DFT-PBEsol predicts that Ba4BiAs3O10 (P1) has a hole effective mass (harmonic mean over directions) of 2.556 m_e, a modulus of rigidity (Hill average) of 20.41 GPa, a Hill-averaged Young's modulus of 53.55 GPa, a Poisson's ratio νH in the Hill approximation of 0.312, a longitudinal wave speed cL in a polycrystal of 3.489 km s⁻¹ and a transverse acoustic velocity vT in polycrystalline form of 1.825 km s⁻¹. rev-vdW-DF2 predicts that ordered AlSe0.5S0.5 (Cm) has a ΔHf of -0.82 eV per atom. DFT-PBEsol gives GaLa2Si2 (P4/mbm) a volume of 23.1 Å³ per atom. DFT-PBEsol predicts that BeCdS4Zn2 (R3m) has a hole effective mass (harmonic mean over directions) of 0.512 m_e, a modulus of rigidity (Hill average) of 30.50 GPa, a Hill-averaged Young's modulus of 80.61 GPa, a single-crystal elastic constant C11 of 115.5 GPa and a single-crystal elastic constant C12 of 50.67 GPa. DFT-r2SCAN gives ordered ZrPtGe0.5Sn0.5 (R3m) a volume of 20.6 Å³ per atom. DFT-PBEsol predicts that ordered W0.75Mo0.25 (P4/mmm) (remark: without LO-TO splitting) has a highest-frequency Γ mode without LO–TO splitting of 247 cm^-1. HISS+SOC gives Ba2Ga3Si (P-6m2) a volume of 27.7 Å³ per atom. DFT-PBEsol predicts that F6Fr3Sc (I4/m) has a static dielectric constant ε0 of 11.1. AM05 gives Cs4Sn4Br5Cl7 (Pm) a hole effective mass (harmonic mean over directions) of 1.560 m_e. SevenNet-0 (machine-learned potential) gives Cu2MnSeSnTe3 (Cm) (remark: without LO-TO splitting) a highest-frequency Γ mode without LO–TO splitting of 201 cm^-1. DFT (LDA) gives O2Zr (C2/m) a volume of 14.5 Å³ per atom. Experiment gives O2Zr (P21/c) a volume of 11.72 Å³/atom (diffraction). DFT-PBEsol gives CrB-type GeY (Cmcm) (remark: without LO-TO splitting) a highest-frequency Γ mode without LO–TO splitting of 212 cm^-1. DFT-PBEsol gives InO2Sb (P6_3/mmc) (remark: without LO-TO splitting) a highest-frequency Γ mode without LO–TO splitting of 509 cm^-1. DFT-PBEsol gives Ba2H2Se (I4/mmm) (remark: without LO-TO splitting) a highest-frequency Γ mode without LO–TO splitting of 856 cm^-1. DFT-r2SCAN predicts that tetragonal CdP2 has a lowest optical phonon frequency at Γ (imaginary shown as negative) of 39.79 cm^-1, a mean electronic dielectric constant ε∞ of 8.875 and a n_avg (long-wavelength limit, mean over directions) of 2.979. Experiment gives it a refractive index of 3.422 (single crystal, at 632.8 nm, in the basal plane, 293 K). Experiment gives CdP2 (tetragonal) an electronic permittivity of 7.7 (single crystal, along c, 300 K, infrared reflectivity oscillator fit). PBEsol+DMFT gives CoPt8 (I4/mmm) (at 10 GPa) a largest persistent d-electron local moment in the paramagnet of 1.732 Bohr magnetons and a max. d-shell μ_inst of 1.971 Bohr magnetons. DFT-PBEsol predicts that AgRu2W (Cmcm) has a bulk modulus of 259 GPa. DFT-PBEsol predicts that AgGaSe2 (R-3m) has a volume of 23.4 Å³ per atom. When AgGaSe2 (I-42d) is measured, the volume is 24.42 Å³/atom (diffraction). DFT-PBEsol predicts that ordered Sr0.75Ca0.25ClBr (Cm) has a static dielectric constant ε0 of 6.4. DFT-HSE06 predicts that BaBi2In4 (C2/m) has a theoretical VBM–CBM gap of 0.00 eV. revPBE0 gives ordered AgGaS1.5Te0.5 (C2) ((010) biaxial strain, ε = +0.75%) a lowest optical phonon frequency at Γ (imaginary shown as negative) of 34.75 cm^-1. DFT-PBEsol gives PtAlGe (F-43m) a theoretical VBM–CBM gap of 0.00 eV. r²SCAN+rVV10 gives MgGaTlSe2Te2 (C2) a theoretical Eg (direct) of 0.817 eV. AM05 predicts that CaLa3 (P-6m2) has a volume of 36.5 Å³ per atom.